First-principles data

- Sc6Al2CN (Fm-3m): HSE (remark: doubtful: it includes the strain energy of another functional's geometry) formation energy per atom -0.98 eV/atom
- CsRbGa2O4 (I-4): MACE-MPA-0 (machine-learned potential) formation energy per atom -1.92 eV/atom
- CaMnRhAs2 (F222): GGA-PBEsol (remark: doubtful: it relaxed to a cell whose proportions differ from the given one's by over 8%) mean density of states in a window of roughly ±0.4 eV centred on EF 0.610 states/eV per atom, highest Gamma-point phonon wavenumber of the calculated cell 298.3 cm^-1
- TaNi2Ga (P4/mmm): AM05 mean density of states in a window of roughly ±0.2 eV centred on EF 0.688 states/eV per atom, ⟨vF⟩ 4.723 10⁵ m/s
- Hf3TiSn8 (P422): r2SCAN+D3(BJ)-ATM V/N 24.8 Å³ per atom
- CsSrH2F (P4/mmm): r2SCAN+D3(BJ)-ATM (remark: without LO-TO splitting) ω_max(Γ) 1075 cm^-1
- SrIn2PbCl6 (R3): r²SCAN V/N 33.7 Å³ per atom
- Al4SiC4 (P63mc), +2.25% uniaxial strain along [11-20]: r2SCAN+D3(BJ)-ATM V/N 11.3 Å³ per atom; vs lab value: unstrained Al4SiC4 (P63mc): volume 11.20 Å³/atom (298 K, diffraction)